Task: estimate the HSE03 result for SnGe$_{2}$Si (space group I2$_{1}$2$_{1}$2$_{1}$).
Answer: calculated band gap 0.59 eV

Q: What does revPBE give for Br$_{\mathrm{Te}}$ (next to 3 W) in tantalum tungsten telluride (TaWTe$_{4}$) (space group P$\bar{6}$m2) (25% Br doping, -3% biaxial strain in the (0001) plane) (remark: doubtful)?
A: The density of states within about 0.4 eV of the Fermi level is 0.874 states/eV per atom.

Q: What does PET-OMat-S (machine-learned potential) give for Pd2Cu3 (space group R-3m)?
A: The volume is 13.4 Å³/atom.

Q: What does vdW-DF-cx give for the (010) surface of sodium cobalt gallium oxide (Na$_{2}$CoGaO$_{4}$) (space group C2/m) (film thickness 7.3 Å)?
A: The ionization energy is 3.16 eV.

Task: estimate the rigid-ion Morse (force field) result for the (11-20) surface of MgZnO2 (space group P3m1) (4.9 Å film).
Answer: surface energy 1.27 J/m2

Task: estimate the r2SCAN+rVV10 result for the (110) surface of TaC (space group F-43m) (10.2 Å film).
Answer: density of states within about 0.2 eV of the Fermi level 0.354 states/eV per atom

Task: estimate the LDA result for the (110) surface of TiCoNiAl intermetallic (space group P4mm) (film thickness 8.3 Å).
Answer: calculated band gap 0.00 eV

Q: What does PBE+D3(BJ) give for cubic caesium cadmium bromide?
A: The volume is 34.1 Å³/atom.
In the lab, it shows a volume of 30.28 Å³/atom (diffraction).